According to r2SCAN+rVV10, BiTeO3F (P21) has a static dielectric constant κ of 28. According to DFT-r2SCAN, Cs2 Mo3 O12 Te1 (P63, #173) has a cell volume per atom of 16 Å³/atom. As measured, it has a volume of 16.10 Å³/atom (293 K, diffraction).